Simulation summary

| compound | space group | case | theory | remark | result | expt. |
|---|---|---|---|---|---|---|
| BaSrH2Br4 | Pm | - | DFT (r2SCAN) | - | theoretical band gap 5.32 eV | - |
| C12H12Cl4CuN2 | P-1 | - | HSE06+D3(BJ) | doubtful: it includes the strain energy of another functional's geometry | E_form -0.21 eV/atom | - |
| Ir3Cu2Zn3 | Immm | on the lattice of Ni3Cu2Zn3 | DFT (r2SCAN) | - | average nearest-neighbor distance ⟨dNN⟩ 2.413 Å; mean Ir-site bond distance (CN = 14) 2.645 Å | - |
| Mg2Cd2ZnSe5 | Imm2 | on the lattice of Mg2Cd2ZnS5 | DFT (r2SCAN) | - | strong-absorption onset (α = 10 μm⁻¹) 3.741 eV; 589 nm reflectivity 18.50 %; 589 nm refractive index 2.510; k at 589 nm 0.000; 193 nm refractive index 2.451; k at 193 nm 1.861 | - |
| Ti3ZrBi2P2 | P-6m2 | - | hybrid DFT (HSE06) | - | N(E) within ~0.4 eV of EF 0.352 states/eV per atom | - |
| antimony selenide bromide (SbSeBr) | P3m1 | - | PET-OMat-S+D3(BJ) (machine-learned potential) | - | E_form -0.55 eV/atom | - |
| Cd3Al2S5Se | R3 | - | DFT (r2SCAN) | - | me* 0.25 m₀ | - |
| CaAt2 | P-3m1 | +2% biaxial strain in the (0001) plane | rev-vdW-DF2 | - | me* 0.20 m₀ | - |
| Pb4BeS4Te | I4/m | - | hybrid DFT (HSE06) | - | theoretical band gap 1.13 eV | - |
| BaScCuS3 | Cmcm | - | r2SCANh | - | theoretical band gap 1.71 eV | optical gap = 2.06 eV (at an unstated temperature, by diffuse reflectance, on a powder) |
| Ag2I4BrCl | Pm | - | PET-OMAD-S+D3(BJ) (machine-learned potential) | - | softest optical mode frequency at q = 0 (negative if unstable) 22.17 cm^-1 | - |
| CrRuIrGa | R3m | +2% uniaxial strain along [1-100] | DFT (PBEsol) | doubtful: the result may have an error that comes from the set-up or the analysis | maximum local spin moment 2.176 Bohr magnetons | - |
| PtNi2Si | I-4m2 | - | DFT (PBEsol) | - | theoretical band gap 0.00 eV | - |
| FeRhPtAu5 | Pmm2 | - | DFT-LDA | - | magnetic moment per atom 0.51 Bohr magnetons per atom | - |
| Ti2GaC MAX phase | P6_3/mmc | +2.4% uniaxial strain along [0001], other dimensions held | MS2 | - | N(E) within ~0.2 eV of EF 0.328 states/eV per atom | - |
| SnPt4Te10 | C2/m | at 3 GPa | r2SCAN+D3(BJ) | - | a 22.20 Å; lattice parameter b 4.039 Å; lattice parameter c 8.756 Å; calculated density 9.708 g cm⁻³; average nearest-neighbor distance ⟨dNN⟩ 2.703 Å | - |
| MnCoBi3 | Cmmm | - | DFT (r2SCAN) | - | N(E) within ~0.2 eV of EF 0.474 states/eV per atom; spin polarization near the Fermi level -19.45 %; maximum local spin moment 4.070 Bohr magnetons | - |
| NiPtBi3 | P2_1/m | +1.5% uniaxial strain along [001] | DFT (r2SCAN) | - | a 7.573 Å; lattice parameter b 4.041 Å; lattice parameter c 7.751 Å; calculated density 12.40 g cm⁻³; average nearest-neighbor distance ⟨dNN⟩ 2.734 Å; minimum first-shell distance around Ni 2.574 Å | - |
| Ca2WInO6 | Fm-3m | - | DFT (r2SCAN) | - | cell volume per atom 13.1 Å³/atom | - |
| ordered SnS0.2Te0.8 | Imm2 | +3% biaxial strain in the (100) plane | DFT (r2SCAN) | - | cell volume per atom 33.1 Å³/atom | - |
| NaNCO | Cmcm | - | RPA@r2SCAN | - | E_form -0.24 eV/atom | - |
| ordered CdTe0.375Se0.625 | Cm | - | rVV10 | - | G_Hill 11.31 GPa; polycrystalline Young's modulus (Hill) 29.50 GPa; Hill-averaged Poisson ratio 0.304 | - |
| ordered In0.5Sc0.5N | P3m1 | - | DFT-LDA | - | me* 0.14 m₀ | - |
| Au5Zn4Si | P4/mmm | - | LAK | - | N(E) within ~0.2 eV of EF 0.249 states/eV per atom | - |